Computed values

Compound  Symmetry  lab value  Theory  Remark  Result
In3Ni2Sc4Si  Cmmm  -  r2SCAN  the magnetic order is undecided  maximum on-site magnetic moment 0.36 Bohr magnetons; magnetization 0.01 T; unsigned degree of spin polarisation at EF 2 %; energy change from FM to the most stable non-FM ordering 0.0 meV per magnetic atom
CaNiSc2  Pmc21  -  r2SCAN  -  maximum on-site magnetic moment 0.07 Bohr magnetons; magnetization 0.01 T; unsigned degree of spin polarisation at EF 2 %
SiTi2Zn3  Pmm2  -  r2SCAN  -  maximum on-site magnetic moment 0.62 Bohr magnetons; magnetization 0.00 T; unsigned degree of spin polarisation at EF 0.00 %
La3O6Ti  P21/c  -  r2SCAN+U  the magnetic order is undecided  maximum on-site magnetic moment 0.68 Bohr magnetons; magnetization 0.08 T; energy change from FM to the most stable non-FM ordering 0.0 meV per magnetic atom
Ba3InN4Sc  P21/m  -  r2SCAN+rVV10  -  maximum on-site magnetic moment 0.25 Bohr magnetons; magnetization 0.00 T; unsigned degree of spin polarisation at EF 0.00 %; energy change from FM to the most stable non-FM ordering -33 meV per magnetic atom
Au2O6RuSc  C2  -  r2SCAN  -  maximum on-site magnetic moment 1.29 Bohr magnetons; magnetization 0.01 T; unsigned degree of spin polarisation at EF 60 %; energy change from FM to the most stable non-FM ordering -34 meV per magnetic atom
Cu5Al3F24  C2/m  -  r2SCAN+U  the magnetic order is undecided  maximum on-site magnetic moment 1.24 Bohr magnetons; magnetization 0.05 T; energy change from FM to the most stable non-FM ordering -49 meV per magnetic atom
MnO6SnV  P42nm  -  r2SCAN+U+rVV10  -  maximum on-site magnetic moment 2.68 Bohr magnetons; magnetization 0.50 T; energy change from FM to the most stable non-FM ordering 2 meV per magnetic atom
Cu3HfO5  Cm  -  r2SCAN  -  maximum on-site magnetic moment 0.64 Bohr magnetons; magnetization 0.00 T; energy change from FM to the most stable non-FM ordering -12 meV per magnetic atom
Ti2MnFeRuCu  P4mm  -  r2SCAN  the magnetic order is undecided  maximum on-site magnetic moment 3.64 Bohr magnetons; magnetization 0.00 T; unsigned degree of spin polarisation at EF 0.00 %; energy change from FM to the most stable non-FM ordering -120.2 meV per magnetic atom
CoRh2Se4  Fd-3m  -  r2SCAN  -  maximum on-site magnetic moment 2.12 Bohr magnetons; magnetization 0.00 T; energy change from FM to the most stable non-FM ordering -131 meV per magnetic atom
As2O6Pt  P-31m  -  r2SCAN  -  maximum on-site magnetic moment 1.26 Bohr magnetons; magnetization 0.00 T; energy change from FM to the most stable non-FM ordering -62 meV per magnetic atom
WMn  Pm-3m  -  r2SCAN  -  maximum on-site magnetic moment 2.24 Bohr magnetons; magnetization 0.56 T; unsigned degree of spin polarisation at EF 63 %; energy change from FM to the most stable non-FM ordering 38.4 meV per magnetic atom
Cu3NiO4  P-1  -  r2SCAN+U  -  maximum on-site magnetic moment 1.64 Bohr magnetons; magnetization 0.05 T; energy change from FM to the most stable non-FM ordering -33 meV per magnetic atom
As16Fe7  C2/m  -  r2SCAN  -  maximum on-site magnetic moment 0.93 Bohr magnetons; magnetization 0.00 T; unsigned degree of spin polarisation at EF 0.00 %
CoIn2  Fddd  -  r2SCAN  the magnetic order is undecided  maximum on-site magnetic moment 1.52 Bohr magnetons; magnetization 0.00 T; unsigned degree of spin polarisation at EF 0.00 %; energy change from FM to the most stable non-FM ordering -9 meV per magnetic atom
Co7Cs7O16  P-43m  -  r2SCAN+U  -  maximum on-site magnetic moment 2.78 Bohr magnetons; magnetization 0.15 T; energy change from FM to the most stable non-FM ordering -391 meV per magnetic atom
Co2MnO4Zn  Pmc21  -  r2SCAN+U  -  maximum on-site magnetic moment 3.97 Bohr magnetons; magnetization 0.12 T; energy change from FM to the most stable non-FM ordering -98 meV per magnetic atom
Co2MnO6Si  R3  -  r2SCAN+U  -  maximum on-site magnetic moment 2.58 Bohr magnetons; magnetization 0.37 T; energy change from FM to the most stable non-FM ordering -42 meV per magnetic atom
Cu3MoO6  P-1  -  r2SCAN  -  maximum on-site magnetic moment 0.60 Bohr magnetons; magnetization 0.00 T; energy change from FM to the most stable non-FM ordering -43 meV per magnetic atom
AuSb5Ti3  P-421m  -  r2SCAN+rVV10  -  maximum on-site magnetic moment 0.43 Bohr magnetons; magnetization 0.00 T; unsigned degree of spin polarisation at EF 0.00 %
Fe2Ti  I4/mmm  Fe2Ti (P63/mmc): ordered moment = 1.4 μB (for Fe, the largest, on the 6h site, at 4 K)  r2SCAN  -  maximum on-site magnetic moment 2.56 Bohr magnetons; magnetization 1.05 T; unsigned degree of spin polarisation at EF 36 %
Cu3MgSi4O12  P21  -  r2SCAN+U  the magnetic order is undecided  maximum on-site magnetic moment 0.77 Bohr magnetons; magnetization 0.00 T; energy change from FM to the most stable non-FM ordering 0.0 meV per magnetic atom
CrFeGe  Pmmn  -  r2SCAN  -  maximum on-site magnetic moment 2.49 Bohr magnetons; magnetization 0.00 T; unsigned degree of spin polarisation at EF 0.00 %
Cu3O12ScSmTc3  R-3  -  r2SCAN+U+rVV10  4f moments left out  maximum on-site magnetic moment 1.59 Bohr magnetons; magnetization 0.33 T; energy change from FM to the most stable non-FM ordering -117 meV per magnetic atom
CuIrO4  Cmmm  -  r2SCAN  -  maximum on-site magnetic moment 0.66 Bohr magnetons; magnetization 0.00 T; unsigned degree of spin polarisation at EF 0.00 %; energy change from FM to the most stable non-FM ordering -14.5 meV per magnetic atom
CMn2Zn2  P-3m1  -  r2SCAN  -  maximum on-site magnetic moment 2.52 Bohr magnetons; magnetization 1.00 T; unsigned degree of spin polarisation at EF 27 %; energy change from FM to the most stable non-FM ordering 6 meV per magnetic atom
Mn4Ti5  I4/mmm  -  PBEsol  the magnetic order is undecided  maximum on-site magnetic moment 0.73 Bohr magnetons; magnetization 0.00 T; unsigned degree of spin polarisation at EF 0.00 %; energy change from FM to the most stable non-FM ordering -1 meV per magnetic atom
CuMnTeO5F  Pna21  -  HSE06  -  maximum on-site magnetic moment 3.25 Bohr magnetons; magnetization 0.00 T; energy change from FM to the most stable non-FM ordering -12 meV per magnetic atom
Fe3Sn7  Im-3m  -  r2SCAN  -  maximum on-site magnetic moment 2.57 Bohr magnetons; magnetization 0.00 T; unsigned degree of spin polarisation at EF 0.00 %; energy change from FM to the most stable non-FM ordering -30 meV per magnetic atom
DyYb  P-6m2  -  r2SCAN  4f moments left out  maximum on-site magnetic moment 0.27 Bohr magnetons; magnetization 0.00 T; unsigned degree of spin polarisation at EF 0.00 %; energy change from FM to the most stable non-FM ordering -14.1 meV per magnetic atom
TiRu3O6  P-1  -  r2SCAN+U  -  maximum on-site magnetic moment 0.91 Bohr magnetons; magnetization 0.00 T; unsigned degree of spin polarisation at EF 2 %